{"formula": "SnBiCl₅", "sg": "No. 2", "xc": "r2SCAN+rVV10", "volume [Å³ per atom]": 26.1}
{"formula": "MnZnO₂", "sg": "No. 156", "case": "(0001) face", "xc": "r2SCAN+U", "remark": "may be polar", "surface energy [J m⁻²]": 1.44}
{"formula": "Hf3WN6", "sg": "I212121", "case": "no spin", "xc": "DFT-r2SCAN", "ρ [g/cm3]": 10.91, "cohesive energy (E_coh) [eV/atom]": 7.03}
{"formula": "HfCu₄O₄", "sg": "No. 123", "xc": "DFT-r2SCAN", "total magnetic moment per atom [Bohr magnetons per atom]": 0.00}
{"formula": "Y₄B₃", "sg": "No. 25", "xc": "DFT-r2SCAN", "heat of formation [eV/atom]": -0.37}
{"formula": "CsLaFe12O20", "sg": "F23", "xc": "DFT-HSE06", "calculated bandgap energy [eV]": 3.94}
{"formula": "ScLiTe₂", "sg": "No. 166", "xc": "DFT-r2SCAN", "volume [Å³ per atom]": 26.2}
{"formula": "VPd₂Ge", "sg": "No. 194", "xc": "DFT-r2SCAN", "compression modulus [GPa]": 146}
{"formula": "YFeCuGe2", "sg": "P21/m", "case": "(10-1) surface", "xc": "DFT-PBEsol", "surface energy [J m⁻²]": 1.56}
{"formula": "NbTiAgO₅", "sg": "No. 139", "xc": "DFT-r2SCAN", "ρ [g/cm3]": 4.80, "decomposition energy (negative if stable) [meV atom⁻¹]": 137, "cohesive energy (E_coh) [eV/atom]": 5.94}
{"formula": "nitratine (nitrate of soda)", "sg": "No. 167", "xc": "DFT-r2SCAN", "ρ [g/cm3]": 2.32, "decomposition energy (negative if stable) [meV atom⁻¹]": -249, "cohesive energy (E_coh) [eV/atom]": 3.88, "lab value": "density = 2.3 g/cm³ (soda nitre), cohesive energy = 1795.4 kJ/mol, or 3.7216 eV per atom (298 K)"}
{"formula": "Pt2IrO6", "sg": "P2/m", "xc": "DFT-r2SCAN", "heat of formation [eV/atom]": -0.72}
{"formula": "Al₃MnGe", "sg": "No. 25", "xc": "PET-OMat, harmonic, on a structure that the potential relaxed and DFT didn't", "lowest Γ-point optical phonon frequency from a machine-learned potential (negative if imaginary) [cm⁻¹]": 39, "maximum phonon frequency at Γ from a machine-learned interatomic potential (no NAC) [cm⁻¹]": 382, "MLIP-predicted frequency of the softest cell-doubling mode (negative for an unstable mode) [cm⁻¹]": 15, "imaginary soft-mode frequency from an ML potential (most negative value, 0 if none) [cm⁻¹]": 0, "upper limit of the phonon spectrum predicted by an ML potential [cm⁻¹]": 422, "MLIP-predicted mean phonon wavenumber [cm⁻¹]": 224}
{"formula": "In₃CuSi₂", "sg": "No. 10", "xc": "DFT-r2SCAN", "calculated bandgap energy [eV]": 0.00}
{"formula": "HfMgAg₂O₄", "sg": "No. 58", "xc": "DFT-r2SCAN", "shear modulus of elasticity [GPa]": 39, "E [GPa]": 105}
{"formula": "SnPdCoSc", "sg": "No. 129", "case": "(100) face", "xc": "DFT-r2SCAN", "WF [eV]": 4.04}
{"formula": "Co₂V₅", "sg": "No. 139", "xc": "DFT-r2SCAN", "total magnetic moment per atom [Bohr magnetons per atom]": 0.33}
{"formula": "Co5SiP2", "sg": "P4/nmm", "xc": "r2SCAN+rVV10", "heat of formation [eV/atom]": -0.42}
{"formula": "TiZnSb₂O₆", "sg": "No. 1", "xc": "r2SCAN+rVV10", "total magnetic moment per atom [Bohr magnetons per atom]": 0.00}
{"formula": "Ti5C2S", "sg": "P63mc", "xc": "DFT-r2SCAN", "total magnetic moment per atom [Bohr magnetons per atom]": 0.00}
{"formula": "nickel monoxide", "sg": "No. 225", "xc": "r2SCAN+rVV10", "volume [Å³ per atom]": 8.9, "lab value": "volume = 9.11 Å³/atom (diffraction)"}
{"formula": "Cs₂SbH", "sg": "No. 129", "xc": "r2SCAN+rVV10", "total magnetic moment per atom [Bohr magnetons per atom]": 0.00}
{"formula": "Mo₄Al₂O₉", "sg": "No. 150", "xc": "r2SCAN+U", "heat of formation [eV/atom]": -2.38}
{"formula": "MnAg₄O₃S", "sg": "No. 1", "xc": "r2SCAN+rVV10", "heat of formation [eV/atom]": -0.88}